Within r²SCAN+rVV10, RbGaSnTe4 in I222 is found to have a cell volume per atom of 38.6 Å³/atom.
Be2(SO4)F2 in I-42d was studied in DFT (r2SCAN), where its cell volume per atom equals 11.8 Å³/atom.
Within r²SCAN+rVV10, SnAs2Te4 in R-3m is found to have a cell volume per atom of 29.2 Å³/atom.
Ni2Ga in P6_3/mmc was studied in DFT-PBE, where its cell volume per atom equals 11.9 Å³/atom.
Within DFT (r2SCAN), EuLu2O4 in Cmcm is found to have a cell volume per atom of 13.9 Å³/atom.
Cr3O8 in P-1 was studied in DFT (r2SCAN), where its cell volume per atom equals 13.7 Å³/atom.
PbLu2Te4 in C2/m was studied in r²SCAN+rVV10, where its cell volume per atom equals 34.1 Å³/atom.
Within r²SCAN+rVV10, Sr4PbO5 in P2_1/m is found to have a cell volume per atom of 17.1 Å³/atom.
Within DFT (r2SCAN), Gd4C2OSe in R-3m is found to have a cell volume per atom of 18.3 Å³/atom.
Within DFT (r2SCAN), LaPt2Si in Pnma is found to have a cell volume per atom of 19.2 Å³/atom.
GeNF in Iba2 was studied in r²SCAN+rVV10, where its cell volume per atom equals 13.9 Å³/atom.
Within DFT (r2SCAN), Mn2PdBi2 in P63mc is found to have a cell volume per atom of 22.9 Å³/atom.
Within DFT (r2SCAN), Lu5Tl3 in P6_3/mcm is found to have a cell volume per atom of 26.8 Å³/atom.
W8AlGe in Cmmm was studied in DFT-PBE, where its cell volume per atom equals 15.9 Å³/atom.
Na3MnThCl9 in R-3 was studied in r²SCAN+U+rVV10, where its cell volume per atom equals 25.6 Å³/atom.
Ta2O3Br4 in I4132 was studied in DFT (r2SCAN), where its cell volume per atom equals 33.6 Å³/atom.
Within DFT (r2SCAN), Ba2Ag4HgAl5 in Amm2 is found to have a cell volume per atom of 22.4 Å³/atom.
Within r²SCAN+rVV10, HgGa2Te4 in I-42m is found to have a cell volume per atom of 30.7 Å³/atom.
Cs10Ag5F16 in I4/m was studied in DFT (r2SCAN), where its cell volume per atom equals 23.2 Å³/atom.
Ca2YRuO6 in Cmc2_1 was studied in DFT (r2SCAN), where its cell volume per atom equals 13.8 Å³/atom.
When Ni3Bi2S2 (C2/m) is measured, the volume is 18.28 Å³/atom (diffraction). Within DFT (r2SCAN), Ni3Bi2S2 in C2/m is found to have a cell volume per atom of 18.4 Å³/atom.
Within r²SCAN+U, MnGeO4 in Cmmm is found to have a cell volume per atom of 9.3 Å³/atom.
Cs2MnV2O6Cl2 in Cmm2 was studied in r²SCAN+U, where its cell volume per atom equals 21.1 Å³/atom.
Within DFT (r2SCAN), GdLuOsPt in F-43m is found to have a cell volume per atom of 19.9 Å³/atom.